Calculated properties

Within PBEsol, CdInAsTe [#160] is found to have a c$_{44}$ of 16.31 GPa, a ν (Hill average) of 0.322, a longitudinal wave velocity of the polycrystalline aggregate of 3.562 km s⁻¹, an aggregate shear-wave velocity V$_{S}$ of 1.825 km s⁻¹ and a Debye temperature from elastic constants of 193.6 K.

LiFeI4 [P2/m] (spins alternating (010) planes) was studied in vdW-DF-cx, where its net magnetization equals 0.0 μB/atom.

Ga7P2Bi4Sb [R3m] was studied in LDA, where its DOS within ~0.4 eV of E$_{F}$ equals 0.113 states/eV per atom.

Fe$_{3}$Co$_{2}$Ni$_{5}$ [#156] was studied in r2SCAN (remark: doubtful: it includes the strain energy of another functional's geometry), where its ΔH$_{f}$ equals 0.0 eV/atom.

Within vdW-DF-C09, YSc$_{2}$Pd$_{3}$ [#123] (+0.8% biaxial strain in the (001) plane) is found to have a calculated electronic band gap of 0.0 eV.

K$_{2}$CuAuC$_{4}$ [#123] (on the lattice of Rb2CuAuC4) was studied in r2SCAN, where its c$_{33}$ equals 346.7 GPa, its c$_{44}$ equals 0.98 GPa and its ν (Hill average) equals 0.274.

Within HSE06, Fe$_{3}$Pt$_{2}$PdNi$_{6}$ [#25] is found to have a DOS within ~0.4 eV of E$_{F}$ of 0.301 states/eV per atom, a spin polarization near E$_{F}$ of -34.80 % and a largest local magnetic moment (spin contribution) of 3.639 μB.

CrIn$_{12}$ [#204] was studied in HSE06 (remark: not the ground state), where its calculated electronic band gap equals 0.0 eV.

Mn$_{2}$FeCoC$_{4}$ [#82] (-3.6% uniaxial strain along [001]) was studied in r2SCAN, where its DOS within ~0.2 eV of E$_{F}$ equals 0.589 states/eV per atom, its spin polarization near E$_{F}$ equals -1.72 % and its largest local magnetic moment (spin contribution) equals 1.457 μB.

SnGe3Si6 [I-4m2] was studied in TPSS, where its directional harmonic mean hole mass ⟨1/m$_{h}$*⟩⁻¹ equals 0.159 m₀.

NaLiGeTeO6 [R3] (-1% biaxial strain in the (0001) plane) was studied in GW (G₀W₀@r2SCAN), where its calculated electronic band gap equals 6.5 eV.

C7H3F2N [P21/m] was studied in PET-OMat-S+D3(BJ) (machine-learned potential), where its atomic volume equals 12 A^3/atom. Measurements on it find a volume of 11.80 Å³/atom (172 K, diffraction).

Cu$_{6}$S$_{5}$Se [#160] was studied in r2SCAN, where its atomic volume equals 18 A^3/atom.

CaAg$_{6}$Ge$_{2}$ [#123] (+2% biaxial strain in the (001) plane) was studied in LDA, where its DOS within ~0.2 eV of E$_{F}$ equals 0.282 states/eV per atom.

Within r2SCAN+rVV10, Pd$_{2}$AuTl [#131] is found to have a DOS within ~0.4 eV of E$_{F}$ of 0.349 states/eV per atom.

Within PBEsol+SOC, CuCrS$_{2}$ [#194] is found to have a directional harmonic mean hole mass ⟨1/m$_{h}$*⟩⁻¹ of 1.378 m₀, a largest local magnetic moment (spin contribution) of 2.827 μB and a magnitude of the largest atomic orbital magnetic moment of 0.014 μB. When CuCrS2 (R3m) is measured, the ordered moment is 2.37 μB (for Cr, by neutron diffraction).